DFT results

At the PBEsol level, intermetallic FePt6Zn (No. 123) shows an electronic density of states near the Fermi level (within about 0.2 eV) of 0.775 states/eV per atom, a degree of spin polarisation around EF of -1.31 %, a largest on-site spin moment of 3.147 Bohr magnetons and an orbital part of the moment on the most strongly magnetic element of 0.033 Bohr magnetons.
At the BEEF-vdW level, titanium niobium nickel silicide (TiNbNiSi3) (No. 38) shows an electronic density of states near the Fermi level (within about 0.2 eV) of 0.651 states/eV per atom.
According to rev-vdW-DF2, tantalum rhenium telluride (TaReTe4) (No. 59) has a cell parameter a of 3.571 Å, a unit-cell parameter b of 14.09 Å, a cell length c of 6.154 Å, a volumetric mass density of 9.414 g/cm³ and a mean nearest-neighbour (NN) spacing of 2.726 Å.
According to PBE0, FeAl2 (Fddd) has a calculated lowest direct band-gap energy E_dir of 1.946 eV.
According to MACE-MPA-0 (machine-learned potential), intermetallic Pt3Tl7 (No. 229) (remark: without LO-TO splitting) has a highest Γ-point phonon frequency of 115 cm^-1.
At the PBEsol level, barium tin sulfide (BaSn3S4) (No. 65) (remark: without LO-TO splitting) shows a highest Γ-point phonon frequency of 255 cm^-1.
According to MACE-MPA-0 (machine-learned potential), manganese(II) telluride (No. 216) (remark: not the ground state) has a polycrystalline longitudinal sound velocity of 3.403 km/s, a polycrystalline transverse sound velocity of 1.600 km/s and an elastic Debye temperature θD of 167.1 K. In the lab, MnTe (P63/mmc) shows a Debye temperature of 166 K (calorimetric, from heat capacity at 80 to 100 K). In the lab, MnTe (hexagonal, P63/mmc) shows a longitudinal speed of sound of 3.42 km/s (82 K, in 40 kOe magnetic field) and a transverse speed of sound of 1.73 km/s (321 K, in 40 kOe magnetic field).
According to r2SCAN, tungsten molybdenum oxide (WMoO6) (No. 129) has an enthalpy of formation of -2.19 eV atom⁻¹.
According to PBEsol, silver indium antimonide (Ag6InSb) (No. 139) has a lowest ω_opt(Γ) (< 0 if imaginary) of 14.32 cm^-1.
According to HISS+SOC, UCd2O5 (C2/c) (+1% biaxial strain in the (001) plane) has a calculated lowest direct band-gap energy E_dir of 4.506 eV and a direction-averaged hole mass mh (harmonic mean) of 2.513 m_0.
According to r2SCAN, MgHf4TiNi6 (Imm2) (-1% biaxial strain in the (001) plane) has a longest Ni–neighbour distance in the first coordination sphere of 3.151 Å and a strain along the (001) plane normal of 1.206 %.
According to MACE-MPA-0 (machine-learned potential), intermetallic TaNbMo2 (No. 47) (remark: without LO-TO splitting) has a highest Γ-point phonon frequency of 233 cm^-1.
According to PBEsol, B19 WIr (No. 51) (-1.2% uniaxial deformation along [001]) has an electronic density of states near the Fermi level (within about 0.2 eV) of 0.586 states/eV per atom, a Fermi velocity averaged over the Fermi surface of 5.699 10⁵ m/s, a strain energy per atom of 3.705 meV atom⁻¹ and a longitudinal stress in uniaxial tension (+) or compression (−) of -6.741 GPa.
According to LDA, intermetallic Mg4Pt2GaSn (No. 187) has a calculated band-gap energy of 0.00 eV.
According to HSE06, silver cadmium tin telluride (Ag2CdSnTe4) (No. 121) (+1% uniaxial deformation along [001]) has a calculated lowest direct band-gap energy E_dir of 0.560 eV and a median ħω of optical transitions of 3.633 eV.
At the PBEsol level, intermetallic FeCoNi (No. 38) shows an enthalpy of formation of -0.01 eV atom⁻¹.
At the TM level, Ti2CrCoPt2Al2 (No. 115) (remark: doubtful) shows a net magnetization of 0.12 μ_B/atom.
At the r2SCAN level, lead tin selenide (Pb5SnSe6) (No. 164) shows a calculated band-gap energy of 0.46 eV.
At the r2SCAN-L level, In3GaAl3P7 (R3m) (+1% biaxial strain in the (0001) plane) shows a calculated band-gap energy of 1.27 eV.
At the HSE03 level, HfOCl2 (R3m) (at 0.5 GPa) shows a calculated band-gap energy of 4.00 eV.
At the LDA level, potassium cobalt oxide (KCoO2) (No. 166) shows a calculated band-gap energy of 0.83 eV.
According to rev-vdW-DF2, PtSe2O6F2 (P-3) has an average volume per atom of 14.3 Å³ per atom.
At the r2SCAN+D3(BJ) level, C8H12O4 (No. 2) (6 GPa) shows an average volume per atom of 6.6 Å³ per atom. In the lab, C8H12O4 (P-1) at ambient pressure shows a volume of 8.54 Å³/atom (298 K, diffraction).
At the rVV10+SOC level, TaPt2SSe5 (P3m1) shows an electronic density of states near the Fermi level (within about 0.2 eV) of 0.319 states/eV per atom.